Computed values

At the r2SCAN level, SrV2O5 (Pmmn) shows a largest local moment of 0.69 μ_B, a net magnetization of 0.00 T and an energetic preference for ferromagnetism over the lowest-lying alternative ordering of -21 meV per magnetic atom.
According to r2SCAN, TaFeSi2 (Immm) has a largest local moment of 1.18 μ_B, a net magnetization of 0.00 T, an absolute spin polarisation at the Fermi level of 0.00 % and an energetic preference for ferromagnetism over the lowest-lying alternative ordering of -33 meV per magnetic atom.
At the r2SCAN level, Fe5GaGe2 (No. 139) shows a largest local moment of 2.80 μ_B, a net magnetization of 1.52 T, an absolute spin polarisation at the Fermi level of 40 % and an energetic preference for ferromagnetism over the lowest-lying alternative ordering of 64 meV per magnetic atom.
According to r²SCAN+U, Ca5V3O12 (No. 62) (remark: the magnetic order is undecided) has a largest local moment of 0.38 μ_B, a net magnetization of 0.04 T, an absolute spin polarisation at the Fermi level of 100 % and an energetic preference for ferromagnetism over the lowest-lying alternative ordering of 0.0 meV per magnetic atom.
At the r2SCAN level, MnCoAs (Pnma) shows a largest local moment of 3.69 μ_B, a net magnetization of 0.90 T, an absolute spin polarisation at the Fermi level of 7 % and an energetic preference for ferromagnetism over the lowest-lying alternative ordering of 31.3 meV per magnetic atom.
According to r2SCAN, W7Cr (No. 229) has a largest local moment of 0.75 μ_B, a net magnetization of 0.04 T, an absolute spin polarisation at the Fermi level of 3 % and an energetic preference for ferromagnetism over the lowest-lying alternative ordering of 17 meV per magnetic atom.
At the revTPSS level, Fe5Al4Si (No. 123) (remark: the magnetic order is undecided) shows a largest local moment of 0.72 μ_B, a net magnetization of 0.25 T, an absolute spin polarisation at the Fermi level of 71 % and an energetic preference for ferromagnetism over the lowest-lying alternative ordering of 3 meV per magnetic atom.
According to r2SCAN, HfMnSb2 (No. 164) has a largest local moment of 4.07 μ_B, a net magnetization of 0.53 T, an absolute spin polarisation at the Fermi level of 10 % and an energetic preference for ferromagnetism over the lowest-lying alternative ordering of 17 meV per magnetic atom.
According to r2SCAN, Cu3Ni4ZrO12 (No. 204) has a largest local moment of 0.93 μ_B, a net magnetization of 0.32 T, an absolute spin polarisation at the Fermi level of 100 % and an energetic preference for ferromagnetism over the lowest-lying alternative ordering of 67 meV per magnetic atom.
According to r2SCAN, LiFe2I6 (C2/c) has a largest local moment of 3.60 μ_B, a net magnetization of 0.00 T and an energetic preference for ferromagnetism over the lowest-lying alternative ordering of -10 meV per magnetic atom.
According to r²SCAN+U, Ba2CoO4 (No. 14) has a largest local moment of 2.94 μ_B, a net magnetization of 0.00 T and an energetic preference for ferromagnetism over the lowest-lying alternative ordering of -9 meV per magnetic atom. When it is measured, the ordered moment is 2.69 μB (for Co, at 5 K, by neutron diffraction, on a single crystal).
At the r2SCAN level, V5Cr (No. 65) shows a largest local moment of 1.15 μ_B, a net magnetization of 0.18 T, an absolute spin polarisation at the Fermi level of 3 % and an energetic preference for ferromagnetism over the lowest-lying alternative ordering of -14 meV per magnetic atom.
According to r2SCAN, MoC (No. 216) has a largest local moment of 0.29 μ_B, a net magnetization of 0.00 T, an absolute spin polarisation at the Fermi level of 0.00 % and an energetic preference for ferromagnetism over the lowest-lying alternative ordering of -10 meV per magnetic atom.
At the r2SCAN level, SnV2O6 (No. 162) shows a largest local moment of 0.77 μ_B, a net magnetization of 0.25 T, an absolute spin polarisation at the Fermi level of 100 % and an energetic preference for ferromagnetism over the lowest-lying alternative ordering of 19 meV per magnetic atom.
According to r²SCAN+U, V2O3 (No. 73) (remark: the magnetic order is undecided) has a largest local moment of 1.54 μ_B, a net magnetization of 0.00 T and an energetic preference for ferromagnetism over the lowest-lying alternative ordering of -3 meV per magnetic atom. In the lab, V2O3 (monoclinic, C2/c) shows an ordered moment of 1.2 μB (for V, low-temperature insulating phase).
At the r2SCAN level, CaGdO2 (No. 141) shows a largest local moment of 6.95 μ_B, a net magnetization of 0.00 T, an absolute spin polarisation at the Fermi level of 0.00 % and an energetic preference for ferromagnetism over the lowest-lying alternative ordering of -27 meV per magnetic atom.
According to r2SCAN, VFe3Si2 (No. 12) has a largest local moment of 0.96 μ_B, a net magnetization of 0.00 T and an absolute spin polarisation at the Fermi level of 0.00 %.
At the r²SCAN+rVV10 level, Sm4HgS2 (No. 63) (remark: 4f moments left out; the magnetic order is undecided) shows a largest local moment of 0.08 μ_B, a net magnetization of 0.05 T and an absolute spin polarisation at the Fermi level of 5 %.
According to r2SCAN, C14 Laves phase TiFe2 has a largest local moment of 2.56 μ_B, a net magnetization of 1.00 T and an absolute spin polarisation at the Fermi level of 11 %. Experimentally, TiFe2 (P63/mmc) has an ordered moment of 1.4 μB (for Fe, the largest, on the 6h site, at 4 K).
According to r2SCAN, Cr4AlGeC2 (No. 187) has a largest local moment of 1.46 μ_B, a net magnetization of 0.00 T, an absolute spin polarisation at the Fermi level of 0.00 % and an energetic preference for ferromagnetism over the lowest-lying alternative ordering of -53 meV per magnetic atom.
According to r²SCAN+U, Bi2VO5 (No. 40) (remark: the magnetic order is undecided) has a largest local moment of 0.74 μ_B and a net magnetization of 0.10 T.
At the r2SCAN level, LaScSb (No. 139) shows a largest local moment of 0.66 μ_B, a net magnetization of 0.24 T, an absolute spin polarisation at the Fermi level of 28 % and an energetic preference for ferromagnetism over the lowest-lying alternative ordering of 7 meV per magnetic atom.
According to r2SCAN, TbFeGe2 (P21/m) (remark: 4f moments left out) has a largest local moment of 1.78 μ_B, a net magnetization of 0.00 T, an absolute spin polarisation at the Fermi level of 0.00 % and an energetic preference for ferromagnetism over the lowest-lying alternative ordering of -70 meV per magnetic atom.
At the HSE06 level, ScV2O6 (No. 8) (remark: the magnetic order is undecided) shows a largest local moment of 0.69 μ_B, a net magnetization of 0.10 T and an energetic preference for ferromagnetism over the lowest-lying alternative ordering of 0.0 meV per magnetic atom.